DFT results

Q: What does r²SCAN give for the (10-11) surface of Zr10Ga6N in P-31m (8.7 Å film)?
A: The DOS within ~0.2 eV of E_F is 0.879 states/eV per atom.

Task: estimate the HISS result for the (110) surface of Y2PdGa in P4/mmm, tetragonal (9.9 Å film).
Answer: calculated VBM–CBM gap 0.0 eV

Task: estimate the LDA result for the (110) surface of SnPo in F-43m (10.2 Å film).
Answer: electron affinity 4.4 eV

Task: estimate the PET-OMat-S (machine-learned potential) result for Na4C4PN3 in Fmm2, orthorhombic.
Answer: volume per atom 19 Å^3/atom

Task: estimate the HSE06 result for a neutral silicon-site vacancy in Ge6SiC in R3m, rhombohedral (32-atom cell).
Answer: DOS within ~0.4 eV of E_F 0.087 states/eV per atom

Q: What does MS0 give for the (100) surface of Ca2Au2Zn in P4/mbm, tetragonal (11.0 Å film)?
A: The workfunction is 2.8 eV.

Q: What does rMS-RPBEl give for the (100) surface of W2IrRh in I4/mmm, tetragonal (9.7 Å film)?
A: The workfunction is 4.5 eV.

Q: What does HSE06 give for the (101) surface of AuAg2S2 in I4/mmm, tetragonal (10.8 Å film) (remark: doubtful)?
A: The workfunction is 5.8 eV.

Task: estimate the HSE06 result for a carbon substitutional on silicon (site 1 of 7) in Sn4Ge5Si7 in Cm, monoclinic (1 in 14).
Answer: DOS within ~0.4 eV of E_F 0.038 states/eV per atom

Task: estimate the PBEsol result for Ti2RhPtCu2Al2 in P-4m2, tetragonal.
Answer: DOS within ~0.4 eV of E_F 0.562 states/eV per atom

Q: What does PBEsol+SOC give for the (11-20) surface of NaFeH3 in P63/mmc (5.0 Å film)?
A: The E_surf is 0.4 J/m^2.

Task: estimate the r²SCAN result for a neutral tungsten-site vacancy (site 1 of 2) in TiNbW2N4 in Amm2, orthorhombic (24-atom cell, from the pure elements).
Answer: formation energy 1.3 eV

Q: What does PET-OMAD-S+D3(BJ) (machine-learned potential) give for a sheet of HfPt2S6 in R-3 (3 layers)?
A: The energy of cleavage is 0.7 J/m^2.

Q: What does TASK give for a sheet of GeAs2Te4 in R-3m, rhombohedral (2 layers)?
A: The electron affinity is 4.0 eV.

Task: estimate the r²SCAN+SOC result for a neutral native aluminum interstitial in Ca2Zn4AlGe3 in P-4m2, tetragonal (40-atom cell, from the pure elements) (remark: doubtful: it includes the strain energy of another functional's geometry).
Answer: formation energy 3.0 eV

Task: estimate the HSE06 result for In4GaAl3Sb8 in P1, triclinic.
Answer: calculated maximum gap around the Fermi energy 1.007 eV and calculated HOMO-LUMO gap 1.007 eV

Q: What does HSE06 give for CsLiCu2Br4 in I222?
A: The volume per atom is 34 Å^3/atom.

Task: estimate the LDA result for InGaSe3 in P21/m, monoclinic.
Answer: calculated VBM–CBM gap 0.3 eV

Q: What does r²SCAN give for the (100) surface of Mg2SSe in Pmmn (3.8 Å film)?
A: The E_surf is 0.7 J/m^2.

Task: estimate the r²SCAN result for Mg2La3Au3Sn in Amm2, orthorhombic.
Answer: DOS within ~0.2 eV of E_F 0.576 states/eV per atom

Q: What does HSE06 give for the (100) surface of SrAu2ZnGa in I-4m2, tetragonal (12.9 Å film)?
A: The calculated VBM–CBM gap is 0.0 eV.

Q: What does PBEsol give for Rh5NiAl4 in P4/mmm, tetragonal?
A: The isotropic aggregate V_S is 3.446 km s⁻¹ and the Debye temperature Θ_D from the average sound velocity is 487.5 K.

Q: What does optPBE-vdW give for a bromine substitutional on oxygen (site 1 of 3) in a sheet of AsO2 (arsenic dioxide) (1 in 16) (remark: doubtful)?
A: The IP is 6.6 eV.

Q: What does r²SCAN+rVV10 give for BeHgGeSe4 in I-4, tetragonal?
A: The calculated maximum gap around the Fermi energy is 1.264 eV and the calculated HOMO-LUMO gap is 1.264 eV.

Task: estimate the r²SCAN+rVV10 result for Ni substituting for Pd in V7Pd in I4/mmm (1 in 4).
Answer: DOS within ~0.4 eV of E_F 1.013 states/eV per atom

Task: estimate the PET-OMat-S (machine-learned potential) result for the (10-10) surface of In2AlPAs2 in P-3m1, trigonal (13.4 Å film).
Answer: E_surf 0.3 J/m^2

Q: What does SG4 give for the (11-20) surface of Mg3La2Zn3 in R3m, rhombohedral (7.5 Å film)?
A: The workfunction is 3.4 eV.

Q: What does r²SCAN give for an aluminum substitutional on zinc (next to 2 Se and 2 Te) in Zn4SSe2Te in Amm2, orthorhombic (1 in 16)?
A: The cell length a is 4.072 Å, the b-axis lattice constant is 8.112 Å, the c-axis lattice parameter is 11.47 Å, the mean dopant-site bond length (CN = 4) is 2.489 Å and the change in average atomic volume is 1.456 %.

Q: What does r²SCAN give for a neutral As-on-Os antisite in LaOs4As12 in Im-3 (34-atom cell, from the pure elements)?
A: The formation energy is 2.3 eV.

Task: estimate the HSE06 result for neutral hydrogen at an interstitial site in V2O5 (vanadium pentoxide) in Fdd2, orthorhombic (28-atom cell) (remark: doubtful: it relaxed to a cell whose proportions differ from the given one's by over 8%).
Answer: calculated maximum gap around the Fermi energy 2.306 eV, calculated HOMO-LUMO gap 2.306 eV, M_tot per cell 1 μB and maximum site-projected spin moment 0.772 μB
As measured, undoped V2O5 (orthorhombic layered (Pmmn)) has an optical gap of 2.38 eV (optical reflectance).

Q: What does PBEsol give for a neutral antimony-site vacancy (site 1 of 5) in Ga6PSb5 in P3m1, trigonal (36-atom cell) (remark: doubtful)?
A: The M_tot per cell is 0.321 μB and the maximum site-projected spin moment is 0.034 μB.

Task: estimate the WC result for Sc3Pt2 in P-3m1, trigonal.
Answer: DOS within ~0.2 eV of E_F 0.542 states/eV per atom